Compound, Space group, System, experimental value, Theory, Remark, Result
Cr2HgS4, "Fd-3m, no. 227", -, -, rVV10, without LO-TO splitting, top zone-centre optical mode 366 cm⁻¹
monoclinic CuF2, "P2_1/c, no. 14", -, -, HSE06+D3, in its own antiferromagnetic order, net spin moment 0.0 Bohr magnetons per atom
Ge, -, -, "shear modulus 54.8 GPa, Young's modulus 128 GPa, Poisson's ratio 0.278 (diamond cubic, 125 to 375 K), C11 126 GPa (cubic, single crystal), C12 48 GPa (diamond)", r2SCANh, -, shear modulus (isotropic average) 58.1 GPa; isotropic Young's modulus 139 GPa; isotropic Poisson's ratio 0.192; C11 132 GPa; C12 46.2 GPa; C13 46.2 GPa
K4Nb2S11, "Pca2_1, no. 29", -, -, SCAN, -, enthalpy of formation -1.1 eV atom⁻¹
cubic BaSnO3, Pm-3m, -, "bulk modulus 145.8 GPa (polycrystal, 95% dense, ultrasonic pulse-echo)", optB86b-vdW, -, bulk modulus K 146 GPa
MnP-type AsCr, -, -, "AsCr (zincblende, F-43m): saturation moment per atom 1.5 μB (film, 300 K, epitaxial on GaAs(001), field in plane, SQUID magnetometry)", PBE+D3, in its own antiferromagnetic order, net spin moment 0.0 Bohr magnetons per atom
InSb, -, -, volume 33.85 Å³/atom (diffraction), "PBEsol, at 300 K with vibrations, on the crystal relaxed again in that", -, V/N 35 A^3/atom
CoGa3, "P4_2/mnm, no. 136", -, -, vdW-DF2, -, spin moment per Co atom 0.00 μB
cubic Lu2O3, -, -, "bulk modulus 144 GPa (powder, equation of state)", rVV10, -, bulk modulus K 152 GPa
anti-La2O3-type Mg3Sb2, -, -, "a = 4.568, c = 7.229 Å (α)", LAK, -, lattice parameter a 4.611 Å; lattice parameter c 7.305 Å
alpha-Li3N, -, r2SCAN-optimized structure, -, LC-ωPBE, -, calculated minimum vertical gap between the valence and conduction bands 6.93 eV
wurtzite SZn, -, -, "SZn (F-43m): formation enthalpy -206 kJ/mol, or -1.07 eV/atom (298 K, thermochemical tables)", SCAN, -, enthalpy of formation -0.9 eV atom⁻¹
HKO, "P2_1/c, no. 14", -, -, optB86b-vdW, -, calculated band-gap energy 4.0 eV
H4Mg10O18Si3, "Pnn2, no. 34", -, "H4Mg10O18Si3 (superhydrous phase B, Pnnm): bulk modulus 132.2 GPa (300 K, Birch-Murnaghan fit, pressure derivative fixed at 5.8, in situ X-ray diffraction)", MS2, -, bulk modulus K 152 GPa
AsCNb2 MAX phase, -, -, "Debye temperature 520 K (211 MAX phase, calorimetric)", r2SCAN+D3, -, longitudinal sound velocity 7.10 km/s; shear sound velocity 4.11 km/s; T_Debye 557 K
Cr3Si, "Pm-3n, no. 223", -, "C44 128.7 GPa (single crystal, ultrasonic wave speeds)", rVV10, -, C33 485 GPa; C44 142 GPa; C66 142 GPa
BeTe, "F-43m, no. 216", -, "a = 5.626 Å (sphalerite, 298 K)", DFT (PBE), -, lattice parameter a 5.665 Å
rock-salt MnO, Fm-3m, -, "zone-centre TO phonon 262 cm⁻¹ (rocksalt, 298 K, IR reflectance)", PBE+U, -, ωTO(Γ) 230 cm⁻¹
cadmoselite (CdSe), -, -, cohesive energy 108.8 kcal/mol (atomization energy per formula unit), r2SCAN+rVV10, -, cohesive energy E_coh 2.74 eV atom⁻¹
C15 ScIr2, Fd-3m, -, volume 16.53 Å³/atom (diffraction), r2SCAN+rVV10, -, V/N 16 A^3/atom
Cd2SiO4, Fddd, -, "a = 6.011 Å (single crystal, single-crystal X-ray diffraction, on the paper's own axes)", revPBE+D3, -, lattice parameter a 6.049 Å; unit cell dimension b 9.842 Å; lattice parameter c 11.945 Å
Cu2Sb, P4/nmm, -, volume 16.28 Å³/atom (diffraction), r2SCAN+D3, -, V/N 16 A^3/atom
HfB2O5, P21/c, -, -, optB88-vdW, -, V/N 9 A^3/atom
MnO3Si, "P2_1/c, no. 14", -, "MnO3Si (rhodonite, P-1): formation enthalpy -1319 kJ/mol, or -2.734 eV/atom (298.15 K)", PBE0, -, enthalpy of formation -2.6 eV atom⁻¹